DFT results

CuBSSe in Cc, Cl substituting for S, 1 in 10 | PBEsol | total magnetization of the cell 1 μB | largest local spin magnetic moment μ_spin 0.181 μB
InGaBAs3 in P1, neutral vacancy on the In sublattice (V_{In}) (site 2 of 2), 24-atom supercell, elemental reference states | HSE06 (remark: doubtful: it includes the strain energy of another functional's geometry) | formation energy 2.47 eV
chalcopyrite AgAlS2 in I-42d, Bi-on-Ag substitution (Bi_{Ag}), on 1 of 8 sublattice sites | BEEF-vdW | computed width of the largest electronic gap close to EF 1.211 eV | computed E_gap (HOMO-LUMO) 0.448 eV [experiment: undoped AgAlS2 (I-42d): band gap 3.19 eV (single crystal, 300 K, thermoreflectance)]
CrSb3S8 in R-3m, neutral F at an interstitial site (F_{i}), simulation box of 24 atoms | TM | DOS within ~0.4 eV of EF 0.280 states/eV per atom | near-EF spin polarization -6.14 % | total magnetization of the cell 2.685 μB | largest local spin magnetic moment μ_spin 2.299 μB
Pb8S3SeTe4 in R-3m, neutral vacancy on the Te sublattice (V_{Te}) (site 2 of 2), 32-atom supercell, elemental reference states | AM05 (remark: doubtful: it includes the strain energy of another functional's geometry) | formation energy 2.27 eV
HfPt4Se9Te in P3m1, neutral vacancy on the Pt sublattice (V_{Pt}) (site 2 of 4), simulation box of 45 atoms | rVV10 | DOS within ~0.4 eV of EF 0.343 states/eV per atom
CsIF6 in R-3, (11-20) surface plane, film thickness 12.2 Å | r2SCAN | mean NN distance 2.100 Å | film thickness (nucleus to nucleus) 10.59 Å | shortest interatomic distance d_min 1.893 Å
Ag2V3S6Te in P-62m | LDA | DOS within ~0.4 eV of EF 0.458 states/eV per atom
Mg2YAu in Cmcm, (010) surface plane, film thickness 15.2 Å | LDA | DOS within ~0.2 eV of EF 0.631 states/eV per atom
VTeI in P21/m, sheet, 1 layer | HSE06+D3 | computed band gap 1.07 eV
ordered Si0.5Ge0.125Sn0.375 in P3m1 | rMS-RPBEl | DOS within ~0.4 eV of EF 0.032 states/eV per atom
In2AlP2As in P3m1, Cd substituting for In (site 1 of 4), 1 in 16 | HSE06 | computed E_gap (HOMO-LUMO) 0.000 eV
FePd7 in Fm-3m, neutral Fe antisite on the Pd site (Fe_{Pd}) (next to 12 Pd), simulation box of 32 atoms | r²SCAN+rVV10 | DOS within ~0.4 eV of EF 0.881 states/eV per atom | near-EF spin polarization -43.97 % | total magnetization of the cell 26.54 μB | largest local spin magnetic moment μ_spin 3.621 μB
α-UO3 in P-3m1, (10-10) surface plane, film thickness 16.3 Å | HSE06 | computed min. direct gap 3.136 eV [experiment: bulk UO3 (P21): band gap 2.17 eV (experimental value quoted from Idriss)]
Ba2Au4AlGe3 in P-4m2, Sr-on-Ba substitution (Sr_{Ba}), 12.5% Sr doping | PBEsol | DOS within ~0.4 eV of EF 0.436 states/eV per atom
In2Al in Fddd, (010) surface plane, film thickness 7.2 Å | HSE06 | vacuum work function 4.08 eV
CrMnAl2, slab cut parallel to the (110) plane, approximately 10 Å thick, with In on the outermost Al sites | WC (remark: doubtful) | magnetization M 0.02 μB/atom
ordered Hf0.5Ti0.5O2 in Pnc2, neutral Ti antisite on the Hf site (Ti_{Hf}), simulation box of 24 atoms | PBEsol | average displacement of first-nearest-neighbor atoms away from the defect site -0.083 Å | maximum atomic displacement in the host lattice 0.130 Å
BaCu3O4 in Cmmm, In-on-Cu substitution (In_{Cu}) (site 2 of 2), on 1 of 12 sublattice sites | r2SCAN | lattice parameter a 5.571 Å | b-axis lattice constant 11.16 Å | lattice parameter c 3.911 Å | average nearest-neighbor distance at the 4-coordinate dopant site 2.052 Å | volume change per atom 1.706 %
LiH3SO in C2/m | MACE-MPA-0+D3(BJ) (machine-learned potential) | volume per atom 11.2 Å³ per atom
YSc4In3N8 in P2/m | r²SCAN+SOC | computed width of the largest electronic gap close to EF 1.457 eV | computed E_gap (HOMO-LUMO) 1.457 eV
TiTaCo2Al2 in Pm | PBEsol | volume per atom 13.6 Å³ per atom
LaCr2Ge2C in P4/mmm | mBEEF | DOS within ~0.4 eV of EF 0.521 states/eV per atom | near-EF spin polarization -1.97 % | largest local spin magnetic moment μ_spin 1.773 μB
Ba2AgZn3Sn4 in P-4m2, neutral vacancy on the Sn sublattice (V_{Sn}) (site 2 of 3), 30-atom supercell, elemental reference states | r2SCAN | formation energy 0.66 eV